Simulation summary

Within GGA-PBE, a (11-20) film of AgAl (about 9 Å thick) is found to have a unit-cell parameter a of 4.404 Å, a b of 5.161 Å, a ⟨d$_{NN}$⟩ of 2.710 Å and a thickness between the outermost atoms of 7.176 Å.

Within DFT-LDA, CuAu-ordered GaP$_{0.5}$As$_{0.5}$ in P-4m2 is found to have a unit-cell parameter a of 3.891 Å and a c-axis lattice parameter of 5.504 Å.

A Sb$_\text{Si}$ center (site 2 of 2) in 4H-SiC in P6$_{3}$mc (under +1.2% of biaxial strain in the (0001) plane, 1 in 16) was studied in GGA-PBE, where its unit-cell parameter a equals 3.131 Å, its c-axis lattice parameter equals 10.23 Å, its mean dopant–neighbour distance over the 4 closest atoms equals 2.074 Å and its relative change in volume per atom equals 0.979 %.

SrAuSi3 in I4mm was studied in r²SCAN, where its unit-cell parameter a equals 4.415 Å and its c-axis lattice parameter equals 9.957 Å. When it is measured, a = 4.409, c = 9.947 Å.

WNbS$_{2}$Se$_{2}$ in P3m1 was studied in PBE+D3(BJ), where its unit-cell parameter a equals 3.285 Å and its c-axis lattice parameter equals 12.34 Å.

A Cu-for-Mg substitution (next to 2 As and 3 Br) in Mg₄AsBr₃Cl₂ in P6̄2m, No. 189 (25% Cu substitution) was studied in r²SCAN, where its unit-cell parameter a equals 7.489 Å, its c-axis lattice parameter equals 5.350 Å, its mean dopant–neighbour distance over the 5 closest atoms equals 2.560 Å and its relative change in volume per atom equals -1.651 %.

NaKGe$_{7}$ in P3m1 was studied in GGA-PBE, where its unit-cell parameter a equals 6.304 Å, its c-axis lattice parameter equals 5.878 Å, its density equals 4.683 g/cm3, its ⟨d$_{NN}$⟩ equals 2.809 Å and its minimum distance between any two atoms equals 2.646 Å.

HfGe$_{2}$SiO$_{8}$ in Cmmm was studied in GGA-PBEsol, where its unit-cell parameter a equals 6.223 Å, its b equals 6.394 Å and its c-axis lattice parameter equals 5.880 Å.

Within GGA-PBEsol, CdHg4Te5 in Cm is found to have a unit-cell parameter a of 7.978 Å, a b of 4.608 Å and a c-axis lattice parameter of 18.99 Å.

Within GGA-PBE, a Pd$_\text{Au}$ center (site 2 of 3) in Sn$_{6}$CuAu$_{5}$ in P-3m1 (6.67% Pd) is found to have a unit-cell parameter a of 4.349 Å, a c-axis lattice parameter of 16.68 Å, a mean dopant–neighbour distance over the 8 closest atoms of 2.818 Å and a relative change in volume per atom of -0.965 %.

ordered Sn$_{0.5}$Ge$_{0.5}$Se$_{0.5}$Te$_{0.5}$ in R3m was studied in GGA-PBEsol, where its unit-cell parameter a equals 4.176 Å and its c-axis lattice parameter equals 20.82 Å.

A Sn$_\text{Al}$ center in Al$_{4}$Ni$_{3}$Co in Im-3m (1 in 16) was studied in GGA-PBEsol, where its unit-cell parameter a equals 5.746 Å, its mean dopant–neighbour distance over the 8 closest atoms equals 2.547 Å and its relative change in volume per atom equals 1.891 %.